Computed values

PBE predicts that a nanosheet of Zr2S3Se (remark: doubtful) has an E_vac − E_VBM of 6.25 eV.
CHGNet 0.3.0 (machine-learned potential) predicts that CuAgCr2Ti2S8 (Imm2) (+1% uniaxial deformation along [100]) has a strain energy of 0.389 meV atom⁻¹ and a uniaxial stress σ (positive in tension) of 0.716 GPa.
GLLB-SC predicts that Sc2Ge2Se5 (P-3m1) has a me* of 0.28 m₀.
PBE+D3(BJ) gives B2 MgAg (at 8 GPa) a computed E_gap of 0.00 eV. As measured, MgAg (Pm-3m) at ambient pressure has a band gap of 0 eV (metallic, no gap).
CHGNet 0.3.0 (machine-learned potential) gives NbRh (Pmma) (-2% uniaxial deformation along [010]) a volume per atom of 16.1 Å3/atom. In the lab, unstrained NbRh (Pmma) shows a volume of 15.25 Å³/atom (diffraction).
PBEsol gives MnFe2Pd3Ni6 (Pmm2) a volume per atom of 11.9 Å3/atom.
AM05 gives NbMoCSi (P3m1) (P3m1 order with 14% unlike pairs) a volume per atom of 12.9 Å3/atom.
PET-OMat-S (machine-learned potential) predicts that TaNbO5 (Pmc21) has a volume per atom of 18.2 Å3/atom.
PET-OMat-S (machine-learned potential) predicts that PdNi3 (P4/mmm) has an elastic constant C44 of 114.1 GPa, a Poisson's ratio (Voigt–Reuss–Hill average) of 0.324, a polycrystalline longitudinal sound velocity of 5.475 km/s, a vt (polycrystal) of 2.793 km/s and an elastic Debye temperature θD of 407.1 K.
PBEsol gives Fe2PBi (P-6m2) (at 5 GPa) a density of states within about 0.2 eV of the Fermi energy of 1.113 states/eV per atom, a mean Fermi speed of 2.113 10⁵ m/s, a spin polarization P close to the Fermi level of -65.18 % and a largest single-site spin moment (m_max) of 1.025 Bohr magnetons.
PBE gives PtSn4-type IrSn4 (remark: doubtful) a density of states within about 0.2 eV of the Fermi energy of 0.442 states/eV per atom.
LAK predicts that PbSi4Ge5 (R3m) (remark: doubtful: it includes the strain energy of another functional's geometry) has a formation energy of 0.16 eV per atom.
rev-vdW-DF2 predicts that Ge2Bi4Se3Te5 (R3m) has a volume per atom of 29.4 Å3/atom.
PBE predicts that M'-YTaO4 (P2/c) (started as Pc) (remark: doubtful: it includes the strain energy of another functional's geometry) has a formation energy of -3.34 eV per atom. As measured, it has a formation enthalpy of -2067 kJ/mol (M' monoclinic, powder, 298 K, oxide melt solution calorimetry with literature oxide enthalpies).
PET-OMAD-S (machine-learned potential) gives InGa4P4Sb (R3m) (-0.5% uniaxial deformation along [0001]) a volume per atom of 22.6 Å3/atom.
PBE gives CdZn5O6 (P3m1) (-1% (0001) biaxial strain) a length of lattice vector a of 3.298 Å, a cell parameter along the c axis of 16.51 Å, a mass density of 5.717 g/cm³, an average nearest-neighbor distance ⟨dNN⟩ of 2.008 Å, a minimum first-shell distance around Cd of 2.169 Å and a maximum first-shell Cd–neighbour separation r_max of 2.237 Å.
PBE gives C2SiN4 (Cc) (+1.5% shear strain between [010] and [001]) (remark: doubtful: the k-points may have missed a band edge, or a crossing of bands) a me* of 1.32 m₀.
PBEsol gives LaBiFe2O6 (R32) (at 2.5 GPa) a magnetic moment of 0.58 Bohr magnetons per atom.
SCC-DFTB (tight binding) gives hexagonal diamond Si (P63/mmc) (+1.2% uniaxial strain along [1-100]) a computed minimum direct band gap of 1.154 eV. Measurements on unstrained Si (Fd-3m) find a smallest direct gap of 3.4 eV (300 K).
PBE+D3(BJ) gives TiZr2TaSe8 (C2/m) (-0.75% biaxial strain in the (100) plane) a volume per atom of 22.2 Å3/atom.
PBE gives InGa2Al3N6 (P3m1) a length of lattice vector a of 3.224 Å, a cell parameter along the c axis of 15.82 Å, a mass density of 4.891 g/cm³ and an average nearest-neighbor distance ⟨dNN⟩ of 1.937 Å.
revPBE predicts that Ge3C (P-4m2) (remark: doubtful) has a density of states within about 0.2 eV of the Fermi energy of 0.105 states/eV per atom.
r²SCAN predicts that Mg2CdZn3O6 (Cm) (-2.25% uniaxial deformation along [001]) has an εs of 8.0.
PBE gives Ga2Se3 (gallium sesquiselenide) (R-3c) (at 1 GPa) a D(EF) of 0.023 states/eV per atom.